Computed values

Formula & Symmetry & Case & Theory & Remark & Result & expt. \\
\hline
tetragonal BaMnSb2 & I4/mmm, tetragonal & 4 GPa & GGA-PBEsol & - & largest local magnetic moment (spin contribution) 3.492 Bohr magnetons & BaMnSb2 (I4/mmm): ordered moment 3.95 μB (for Mn, at 4 K, by neutron diffraction, on a single crystal) \\
Pt2AgCu & Fm-3m & - & GGA-PBE & - & near-Fermi-level density of states (DOS, window half-width ≈ 0.2 eV) 0.981 states/eV per atom; Fermi velocity averaged over the Fermi surface 2.901 10⁵ m/s & - \\
hexagonal MnPtGa & P63/mmc, hexagonal & (0001)-plane biaxial strain: -1.6% & optB86b-vdW & - & average volume per atom 14.2 Å^3/atom & unstrained MnPtGa (P63/mmc): volume 15.08 Å³/atom (diffraction) \\
monoclinic NbPtSe4 & P21/m, monoclinic & - & HSE & - & computed bandgap 0.00 eV & - \\
InGa5P5Sb & P3m1 & - & LDA & - & computed bandgap 0.00 eV & - \\
trigonal GaAlP2 & P3m1, trigonal & (11-20)-plane biaxial strain: -2.4% & GGA-PBE & doubtful & electron effective mass m* 0.34 m₀ & - \\
Cu2CdGeTe4 & I-4 & - & PBEsol0 & - & computed lowest direct band-gap energy E_dir 0.953 eV & - \\
trigonal In4TeSe2S & P3m1, trigonal & - & PET-MAD-S 1.6+D3(BJ) (machine-learned potential) & - & G_Hill 15.63 GPa; Hill Young's modulus E_H 39.69 GPa; elastic constant C11 66.50 GPa; elastic constant C12 23.42 GPa; elastic constant C13 13.92 GPa; elastic constant C33 37.01 GPa & - \\
rhombohedral Co3BiO8 & R-3m, rhombohedral & - & GGA-PBE & - & largest local magnetic moment (spin contribution) 0.492 Bohr magnetons & - \\
monoclinic Ge8SSe7 & Cm, monoclinic & (001)-plane biaxial strain: +0.8% & HSE06@PBE & - & computed lowest direct band-gap energy E_dir 1.543 eV & - \\
CoNiCu2 & Pmm2 & +1% uniaxial strain along [001] & LDA & - & net magnetization 0.50 Bohr magnetons per atom & - \\
rock-salt ScN & Fm-3m & - & GGA-PBEsol & - & G_Hill 168.7 GPa; Hill Young's modulus E_H 401.1 GPa; elastic constant C11 434.9 GPa; elastic constant C12 105.0 GPa; elastic constant C44 171.2 GPa; ν_H 0.189 & - \\